rev-vdW-DF2 gives a sheet of NbWS4 [Pmma] (1 layer) a cleavage energy of 0.40 J/m².
DFT (PBEsol) predicts that rhombohedral Ti3W3Sb2 [No. 155] has a density of states within about 0.4 eV of the Fermi level of 0.557 states/eV per atom.
DFT (PBE) predicts that a sheet of silicon diselenide has an ionization potential of 5.94 eV.
HSE06@PBE predicts that a sheet of 2H-tin disulfide (number of layers: 2) has a calculated smallest direct gap of 2.544 eV. In experiments on bulk SnS2 (CdI2 type, P-3m1), the smallest direct gap is 2.88 eV (single crystal, forbidden direct transitions, optical absorption).
DFT (PBEsol) gives rhombohedral sodium yttrium sulfide [No. 166] a mean electronic relative permittivity of 5.391, a long-wavelength refractive index (mean over directions) of 2.322 and a birefringence (extraordinary less ordinary index) of -0.312.
DFT (PBE) gives hcp hafnium a volume of 22.8 Å³ per atom. Measurements on Hf (P63/mmc) find a volume of 22.38 Å³/atom (diffraction).
DFT-LDA gives rhombohedral Zr2Ti3N5 [No. 166] a density of states within about 0.4 eV of the Fermi level of 0.382 states/eV per atom.
rev-vdW-DF2 gives a sheet of molybdenum trioxide-II (1 layer thick) a mean distance to the nearest neighbour of 1.769 Å, a height between the outermost atoms of 6.320 Å, a lattice constant a of 3.688 Å and a lattice constant b of 3.877 Å.
PBE+D3(BJ) gives Rh substituting for Pt in PtSeTe [P3m1] (1 in 9) a density of states within about 0.4 eV of the Fermi level of 0.300 states/eV per atom.
DFT (PBE) gives trigonal InAlN2(11-20) surface [No. 156] (6.6 Å thin film) (remark: doubtful: it includes the strain energy of another functional's geometry) a surface energy of 1.42 J/m².
RPBE predicts that orthorhombic PbCdS2 [No. 31] has a calculated widest gap near the Fermi level of 1.161 eV and a calculated gap between filled and empty levels of 1.161 eV.
rev-vdW-DF2 predicts that monoclinic Mo4S2SeTe5 [No. 6] has a lattice constant a of 5.898 Å, a lattice constant b of 3.411 Å and a lattice constant c of 13.64 Å.
DFT (PBEsol) predicts that As_P (next to 4 Mo and 2 Ti) in orthorhombic TiMoP2 [No. 44] (1 out of 18) has a density of states within about 0.4 eV of the Fermi level of 0.292 states/eV per atom.
DFT (r2SCAN) predicts that chalcopyrite cadmium germanium arsenide(110) surface (8.6 Å thin film) has an ionization potential of 5.21 eV.
DFT (PBEsol) gives the (101) surface of φ-AgIn2 [I4/mcm] (4.3 Å film) a calculated band gap of 0.00 eV. Experimentally, bulk AgIn2 (C16, I4/mcm) has a band gap of 0 eV (a metal, no gap).
DFT (PBEsol) predicts that trigonal SrGaAl2As(11-20) surface [No. 156] (8.5 Å thin film) has an ionization potential of 3.46 eV.
LAK gives a neutral Si vacancy in Pd2Si [Pnma] (24-atom cell, Pd-rich) (remark: doubtful: it includes the strain energy of another functional's geometry) a defect formation energy of -0.67 eV.
DFT (r2SCAN) predicts that monoclinic Al5GaNP2As3 [No. 8] has a density of 3.539 g/cm³, a mean distance to the nearest neighbour of 2.235 Å, a lattice constant a of 14.14 Å, a lattice constant b of 3.843 Å, a lattice constant c of 9.077 Å and a β of the conventional cell of 105.9 °.
HSE06@PBE predicts that a sheet of monoclinic InGaSe2 [No. 6] (number of layers: 2) (remark: doubtful) has an ionization potential of 6.10 eV.
DFT (PBEsol) gives Li5Cl4Br [Immm] a lattice constant a of 3.638 Å, a lattice constant b of 5.156 Å and a lattice constant c of 18.20 Å.
AM05 gives PtNiGeSi [P21] a density of states within about 0.2 eV of the Fermi level of 0.410 states/eV per atom.
DFT (PBEsol) gives V_Se^{0} (site 3 of 4) in triclinic MnBi2Se4 [No. 2] (supercell of 28 atoms) (remark: not the ground state) a net spin moment of the cell of 20 μB and a largest spin moment on one atom of 4.094 μB.
HSE03 gives monoclinic HZO(001) surface [No. 14] (8.0 Å thin film) an electron affinity of 2.64 eV.
DFT (PBE) gives rhombohedral scandium aluminate [No. 167] a mean electron mass of 2.15 electron masses.
PBE+rVV10L gives I_S in a sheet of Al4Te2SeS (1 out of 4) a work function of 3.81 eV.
DFT (PBE) predicts that B-type scandium oxide(100) surface (17.2 Å thin film) has an electron affinity of 2.29 eV.
rev-vdW-DF2 predicts that a sheet of 1T-HfS2 [P-3m1] (3 layers) has a mean electron mass of 0.43 electron masses.
MACE-MPA-0 (machine-learned potential) predicts that monoclinic SrCaNi4As4 [No. 12] has a volume of 17.2 Å³ per atom.
DFT (PBEsol) gives Zn substituting for Ga in GaAlAsSb [Pmm2] (1 in 8) (remark: doubtful) a substitution energy of 0.44 eV.
DFT (PBE) gives tetragonal PdPt(100) surface [No. 129] (6.9 Å thin film) (remark: doubtful: it includes the strain energy of another functional's geometry) a surface energy of 1.75 J/m².
DFT-LDA gives As_Si (site 2 of 5) in trigonal CSi5 [No. 156] (1 out of 20) a density of states within about 0.4 eV of the Fermi level of 0.161 states/eV per atom.
HSE06@PBE predicts that a sheet of monoclinic germanium arsenide [No. 12] (1 layer thick) has an electron affinity of 3.40 eV.